First-principles data

Crystal & Symmetry & Theory & Result & measured \\
\hline
BaPb2(BO3)2 & P-3 & r2SCAN+rVV10 & mean Ba Bader volume 24.8 Å^3; mean Pb Bader volume 29.8 Å^3; mean B Bader volume 1.7 Å^3; mean O Bader volume 17.5 Å^3 & - \\
PdSeTe & P3m1, No. 156 & r2SCAN+rVV10 & L* (CIELAB colour) 90; redness (a*) -1; b* 2; CIE 1976 a,b chroma 2 & - \\
Ti2PdAuAl2 & P-6m2 & DFT (r2SCAN) & reflectance at 450 nm 43 %; reflectance at 550 nm 53 %; reflectance at 633 nm 56 %; reflectance at 650 nm 56 % & - \\
copper mercury fluoride Cu$_{2}$HgF$_{4}$ & C2/c, No. 15 & DFT (r2SCAN) & density of states at the Fermi energy 0.27 per eV per atom & - \\
C$_{2}$CsO$_{2}$ & C2/m, No. 12 & DFT (r2SCAN) & pressure derivative of the band gap -50.0 meV/GPa; calculated volume deformation potential of the band gap a$_{V}$ 0.76 eV; calculated rate of change of the minimum vertical gap with the natural logarithm of volume 0.23 eV; inverse volume compressibility 15.1 GPa & - \\
Sr2Cu2US5 & C2/m & r2SCAN shifted to the HSE06 gap & refractive index n (λ → ∞) 2.54; electronic dielectric constant 6.46; index of refraction at 589 nm 2.62; long-wavelength birefringence 0.200; birefringence at 589 nm 0.333; optical absorption edge at 1 μm⁻¹ (direct transitions only) 1.81 eV & - \\
manganese molybdenum nitride MnMoN$_{2}$ & Pbcm, No. 57 & DFT (r2SCAN) & mean atomic volume 10 Å³/atom & - \\
scandium zirconium nickel antimonide ScZrNi$_{2}$Sb$_{2}$ & I$\bar{4}$2d, No. 122 & DFT (r2SCAN) & N_3d(E$_{F}$) of Sc in states/(eV·Sc atom) 0.49; N_4d(E$_{F}$) of Zr in states/(eV·Zr atom) 0.74; N_3d(E$_{F}$) of Ni in states/(eV·Ni atom) 0.35; N_5s(E$_{F}$) of Sb in states/(eV·Sb atom) 0.009; N_5p(E$_{F}$) of Sb in states/(eV·Sb atom) 0.16 & - \\
Li$_{3}$Mg$_{2}$S$_{6}$Sb & C2/m, No. 12 & DFT (r2SCAN) & hole mass along an axis tilted 12° from [101] 0.78 mₑ; hole mass along an axis tilted 12° from [10$\bar{1}$] 1.2 mₑ; b-axis hole effective mass 1.2 mₑ & - \\
C$_{10}$H$_{8}$N$_{2}$O & P$\bar{1}$, No. 2 & r2SCAN+rVV10 & calculated rate of change of the minimum vertical gap with the natural logarithm of volume -0.57 eV; inverse volume compressibility 11.0 GPa & - \\
intermetallic Ba$_{2}$MgAu$_{3}$Zn$_{4}$ & P$\bar{4}$m2, No. 115 & DFT (r2SCAN) & enthalpy of formation -0.5 eV/atom & - \\
V2Se3 & P-1 & DFT (r2SCAN) & mean atomic volume 20 Å³/atom & - \\
zirconium niobium nickel germanide ZrNbNi$_{2}$Ge$_{4}$ & P4mm, No. 99 & DFT (r2SCAN) & resistivity–mean free path product along the worst axis 38.6 ×10⁻¹⁶ Ω m²; spin polarization of the current 20 % & - \\
potassium beryllium zirconium chloride K$_{8}$BeZr$_{6}$Cl$_{20}$ & Fm$\bar{3}$m, No. 225 & r2SCAN+rVV10 & enthalpy of formation -2.1 eV/atom & - \\
intermetallic Sr$_{2}$Zn$_{12}$Al$_{5}$ & R$\bar{3}$m, No. 166 & DFT (r2SCAN) & enthalpy of formation -0.2 eV/atom & - \\
BBa$_{3}$O$_{12}$P$_{3}$ & Ibca, No. 73 & DFT (r2SCAN) & mean atomic volume 15 Å³/atom & volume 14.84 Å³/atom (diffraction) \\
intermetallic Mg$_{2}$CoGa$_{3}$ & Cmcm, No. 63 & DFT (r2SCAN) & second-order elastic constant C$_{11}$ 127 GPa; second-order elastic constant C$_{12}$ 43.8 GPa; second-order elastic constant C$_{13}$ 54.9 GPa; second-order elastic constant C$_{22}$ 182 GPa; second-order elastic constant C$_{23}$ 38.2 GPa; second-order elastic constant C$_{33}$ 155 GPa & - \\
hafnium vanadium nitride Hf$_{4}$VN$_{4}$ & I4/m, No. 87 & DFT (r2SCAN) & avg. Bader charge (Hf) 1.81 e; avg. Bader charge (V) 0.67 e; avg. Bader charge (N) -1.98 e & - \\
Bi$_{3}$CZr$_{5}$ & P6$_{3}$/mcm, No. 193 & DFT (r2SCAN) & imaginary part of the dielectric constant due to interband transitions at 0.5 eV 58; imaginary part of the dielectric constant due to interband transitions at 0.75 eV 43; imaginary part of the dielectric constant due to interband transitions at 1 eV 28; imaginary part of the dielectric constant due to interband transitions at 1.25 eV 29; imaginary part of the dielectric constant due to interband transitions at 1.5 eV 23; imaginary part of the dielectric constant due to interband transitions at 2 eV 22 & - \\
B20 AlPd & - & DFT (r2SCAN) & unscreened intraband plasma energy 4.24 eV; energy of the lowest plasmon mode 18.89 eV; plasmonic quality factor −ε$_{1}$/ε$_{2}$ at 633 nm 0.21; solar energy absorption of an opaque layer 43 %; luminous transmittance of a 10 nm thick film 35 %; average imaginary part of the interband relative permittivity (800–2500 nm) 33 & - \\
intermetallic Nd$_{2}$Ir$_{7}$ & R$\bar{3}$m, No. 166 & DFT (r2SCAN) & mean atomic volume 18 Å³/atom & - \\
Y2Pd3Ag4 & C2/m & DFT (r2SCAN) & Y-site V$_{zz}$ 2.05 ×10²¹ V/m²; electric field gradient asymmetry η at the yttrium nucleus 0.89 & - \\
double perovskite Ca$_{2}$MnO$_{6}$W & - & r2SCAN+U & largest magnetic moment from the spin density integrated over an atomic sphere 4.20 μB; energy of the most stable non-altermagnetic spin configuration with respect to the most stable altermagnetic one -2.1 meV per magnetic atom & ordered moment 4.91 μB (for Mn, 1.9 K, neutron powder diffraction) \\
strontium lanthanum selenide Sr$_{5}$LaSe$_{6}$ & C2/m, No. 12 & r2SCAN+rVV10 & L* (CIELAB colour) 41; redness (a*) -1; b* -8; CIE 1976 a,b chroma 8 & - \\